Simulation summary

We ran HSE06 on BaZnO2 (P3121) and found that its theoretical lowest direct bandgap is 4.00 eV, its theoretical band-gap energy (incl. SOC) is 3.97 eV, its theoretical density is 5.79 g/cm3 and its energy above the convex hull of competing phases is -16 meV/atom. When Ca3TeO6 (P21/c) is calculated with HSE06, the theoretical lowest direct bandgap is 5.74 eV. When Na2Sr3(O2)4 (C2/m) is calculated with HSE06, the theoretical lowest direct bandgap is 4.78 eV, the theoretical band-gap energy (incl. SOC) is 4.56 eV, the theoretical density is 4.05 g/cm3 and the energy above the convex hull of competing phases is 27 meV/atom. We ran HSE06 on ZrPb2O4 (#135) and found that its theoretical lowest direct bandgap is 3.35 eV. We ran HSE06 on Si2PNCl2 (P3) and found that its theoretical lowest direct bandgap is 3.73 eV. We ran HSEsol on wurtzite-derived BeCN2 and found that its theoretical lowest direct bandgap is 7.08 eV, its theoretical density is 3.40 g/cm3 and its energy above the convex hull of competing phases is 60 meV/atom. When K2SiTeO6 (#146) is calculated with HSE06, the theoretical lowest direct bandgap is 5.33 eV. When In2SrAs2 (#194) is calculated with HSE06, the theoretical lowest direct bandgap is 0.20 eV, the theoretical band-gap energy (incl. SOC) is 0.18 eV, the theoretical density is 5.45 g/cm3 and the energy above the convex hull of competing phases is -51 meV/atom. We ran HSE06 on ordered Ga0.5Al1.5O3 (#206) and found that its theoretical lowest direct bandgap is 6.40 eV, its theoretical density is 4.53 g/cm3 and its energy above the convex hull of competing phases is 56 meV/atom. In experiments on Ga0.5Al1.5O3 (alloy, R-3c), the band gap is 7.88 eV (film, XPS energy-loss onset). When Ca2BCN (Cmcm) is calculated with HSE06, the theoretical lowest direct bandgap is 2.46 eV. When WAg2S4 (#121) is calculated with HSE06+D3, the theoretical lowest direct bandgap is 2.53 eV, the theoretical band-gap energy (incl. SOC) is 1.93 eV, the theoretical density is 5.47 g/cm3 and the energy above the convex hull of competing phases is 195 meV/atom. When Co2Sc3AlO8 (P4332) is calculated with r²SCAN+U, the theoretical lowest direct bandgap is 3.84 eV. We ran HSE06 on GeO2 (#60) and found that its theoretical lowest direct bandgap is 4.13 eV. Experimentally, GeO2 (rutile, P42/mnm) has a band gap of 4.68 eV. We ran HSE06 on h-BN-type MgO and found that its theoretical lowest direct bandgap is 5.05 eV, its theoretical density is 3.04 g/cm3 and its energy above the convex hull of competing phases is 50 meV/atom. Experiment gives MgO (periclase, cubic, Fm-3m) a density of 3.6 g/cm³. Experiment gives MgO (rock salt, Fm-3m) a band gap of 7.7 eV. We ran HSE06 on AlCaLiN2 (#14) and found that its theoretical lowest direct bandgap is 3.43 eV. We ran HSE06 on chalcopyrite MgSiAs2 and found that its theoretical lowest direct bandgap is 1.81 eV and its theoretical band-gap energy (incl. SOC) is 1.76 eV. Experiment gives MgSiAs2 (I-42d) a band gap of 1.83 eV. When HgBaTe2 (#205) is calculated with HSE06, the theoretical lowest direct bandgap is 2.88 eV. We ran HSE06 on BaCaTe2 (Fd-3m) and found that its theoretical lowest direct bandgap is 2.11 eV and its theoretical band-gap energy (incl. SOC) is 1.81 eV. When MgBaSbF (#129) is calculated with HSE06, the theoretical lowest direct bandgap is 1.75 eV and the theoretical band-gap energy (incl. SOC) is 1.53 eV. When BaLaZr2SbO5 (P4/nmm) is calculated with r2SCAN, the theoretical lowest direct bandgap is 0.80 eV. When SnMn6O8 (#225) is calculated with HSE06, the theoretical lowest direct bandgap is 3.11 eV, the theoretical density is 5.42 g/cm3 and the energy above the convex hull of competing phases is 51 meV/atom. We ran HSE06 on BaZnPO4F (#14) and found that its theoretical lowest direct bandgap is 6.14 eV. When kyawthuite (BiSbO4) (#15) is calculated with HSE06, the theoretical lowest direct bandgap is 4.39 eV, the theoretical density is 8.25 g/cm3 and the energy above the convex hull of competing phases is -67 meV/atom. When MgNaP (#129) is calculated with HSE06, the theoretical lowest direct bandgap is 2.42 eV, the theoretical density is 2.04 g/cm3 and the energy above the convex hull of competing phases is -100 meV/atom.